crystal & symmetry & case & theory & remark & result & experiment \\
\hline
barium squarate & I4/mcm & - & r²SCAN+rVV10 & with a line 89% as strong at 161 cm⁻¹ & phonon frequency ω of the strongest Raman-active mode with 120 < ω < 400 cm⁻¹ 193 cm⁻¹ & - \\
cubic lutetium oxide & - & window: 120 400 & r²SCAN & - & phonon frequency ω of the strongest Raman-active mode with 120 < ω < 400 cm⁻¹ 393 cm⁻¹; Raman efficiency of the most intense line between 120 and 400 cm⁻¹ 94.9 10⁻⁹ per cm and steradian; total Raman dS/dΩ (non-LO modes, 120–400 cm⁻¹) 105.8 10⁻⁹ per cm and steradian; area of the dominant Raman band in the 120–400 cm⁻¹ window normalised to the whole-spectrum area 64 %; ω_max(Γ) without LO-TO splitting 615 cm⁻¹ & highest zone-centre phonon = 612 cm⁻¹ (Raman) \\
samarium scandate & Pnma & - & r²SCAN & with a line 98% as strong at 216 cm⁻¹ & phonon frequency ω of the strongest Raman-active mode with 120 < ω < 400 cm⁻¹ 319 cm⁻¹ & - \\
Ruddlesden–Popper Ti2Sr3O7 & I4/mmm & window: 120 400 & GGA-PBEsol & - & phonon frequency ω of the strongest Raman-active mode with 120 < ω < 400 cm⁻¹ 179 cm⁻¹; Raman efficiency of the most intense line between 120 and 400 cm⁻¹ 107.6 10⁻⁹ per cm and steradian; total Raman dS/dΩ (non-LO modes, 120–400 cm⁻¹) 197.0 10⁻⁹ per cm and steradian; area of the dominant Raman band in the 120–400 cm⁻¹ window normalised to the whole-spectrum area 17 %; ω_max(Γ) without LO-TO splitting 682 cm⁻¹ & - \\
corundum-type Mg4Ta2O9 & P-3c1 & - & r²SCAN & with a line 69% as strong at 380 cm⁻¹ & phonon frequency ω of the strongest Raman-active mode with 120 < ω < 400 cm⁻¹ 327 cm⁻¹ & - \\
Ca4Nb2O9 & P-3c1 & - & r²SCAN & with a line 86% as strong at 328 cm⁻¹ & phonon frequency ω of the strongest Raman-active mode with 120 < ω < 400 cm⁻¹ 208 cm⁻¹ & - \\
KCO2N5 & P2_1/c & - & r²SCAN & with a line 97% as strong at 130 cm⁻¹ & phonon frequency ω of the strongest Raman-active mode with 120 < ω < 400 cm⁻¹ 142 cm⁻¹ & - \\
CsSb2F7 & C2/c & - & r²SCAN+rVV10 & with a line 96% as strong at 308 cm⁻¹ & phonon frequency ω of the strongest Raman-active mode with 120 < ω < 400 cm⁻¹ 127 cm⁻¹ & - \\
beta-TaON & P21/c & - & r²SCAN+rVV10 & with a line 82% as strong at 146 cm⁻¹ & phonon frequency ω of the strongest Raman-active mode with 120 < ω < 400 cm⁻¹ 131 cm⁻¹ & - \\
Mg4Sb2O9 & P-3c1 & - & r²SCAN & with a line 69% as strong at 230 cm⁻¹ & phonon frequency ω of the strongest Raman-active mode with 120 < ω < 400 cm⁻¹ 279 cm⁻¹ & - \\
Ti2Sr2BaO7 & I4/mmm & - & r²SCAN & with a line 79% as strong at 123 cm⁻¹ & phonon frequency ω of the strongest Raman-active mode with 120 < ω < 400 cm⁻¹ 180 cm⁻¹ & - \\
strontium squarate & I4/mcm & - & r²SCAN+rVV10 & with a line 99% as strong at 209 cm⁻¹ & phonon frequency ω of the strongest Raman-active mode with 120 < ω < 400 cm⁻¹ 153 cm⁻¹ & - \\